DFT results

2H β-GaSe, P63/mmc before relaxation | PBE+D3(BJ) | bulk modulus B0 31 GPa [observed: GaSe (P-6m2): bulk modulus = 28.6 GPa (the Reuss average, which is a lower bound, from measured elastic constants)]
Ba₂SrTi₃O₉ (space group P4mm), ε_biax = +1.6% in the (001) plane | rigid-ion Morse (force field) (remark: doubtful) | strain energy per atom 4.262 meV atom⁻¹ | average in-plane stress (tensile positive) 3.317 GPa
ordered CdSe₀.₂₅Te₀.₇₅ (space group P3m1), ε_biax = -1% in the (0001) plane | bond-order (force field) | lowest optical-branch frequency at the BZ center (negative for an imaginary mode) 33.65 cm⁻¹
YScN₂ (space group P3̄m1) | r2SCAN meta-GGA | V/N 13.1 A^3/atom
InAlO₃ (space group R3c) | DFT (PBE) | calculated minimum direct band gap 2.279 eV
SnReS₄ (space group P6̄m2) | optB88-vdW | E_form -0.26 eV/atom
CuAlSn (space group I4mm), on the lattice of CuInSn | DFT (PBEsol) | density of states N(E) averaged over approximately EF ± 0.2 eV 0.422 states/eV per atom | ⟨vF⟩ 10.44 10⁵ m/s
Au₄In₇Sn (space group P4̄3m) | PW91 | density of states N(E) averaged over approximately EF ± 0.4 eV 0.364 states/eV per atom
ScTe (space group P63/mmc), +2% uniaxial strain along [0001] | PET-MAD-S 1.6 (machine-learned potential) | V/N 25.5 A^3/atom [observed: unstrained ScTe (P63/mmc): volume = 24.71 Å³/atom (293 K, diffraction)]
K₄ZnP₂ (space group C222₁), +4.5% biaxial strain in (001), no Poisson relaxation | r2SCAN meta-GGA | calculated minimum direct band gap 1.318 eV
HfTiNi₂Sn₂ (space group Pmn2₁) | DFT (PBE) (remark: without LO-TO splitting) | ω_max(Γ) 257 cm⁻¹
In7GaAs8 (space group Pm), -2.25% biaxial strain in the (001) plane | DFT-LDA | longest In bond length in the first coordination shell 2.619 Å | (001) out-of-plane strain 1.454 %
Ge₃Pb₅C₅Sn₃ (space group P3m1) | DFT-LDA (remark: doubtful: it includes the strain energy of another functional's geometry) | E_form 0.97 eV/atom
Pb₂MgMoO₆ (space group C2/m) | DFT (PBE) | E_form -1.78 eV/atom
Si₂GeO₆ (space group C2), ε_biax = -2% in the (001) plane | DFT (PBEsol) | strain energy per atom 2.984 meV atom⁻¹ | average in-plane stress (tensile positive) -1.641 GPa
In3Al2BN6 (space group P3m1) | LAK | calculated band gap 1.17 eV